First-principles data

orthorhombic F3Y (Pnma, No. 62)
functional: r2SCAN
volume: 12.0 Å³/atom
measured: volume 11.96 Å³/atom (diffraction)

C6Hf4Ta5 (Cm, No. 8)
functional: r2SCAN
volume: 13.5 Å³/atom

O6SrTeZr (P312, No. 149)
functional: HSE06
volume: 14.9 Å³/atom

La2MgO4 (P42/ncm, No. 138)
functional: r2SCAN
volume: 13.8 Å³/atom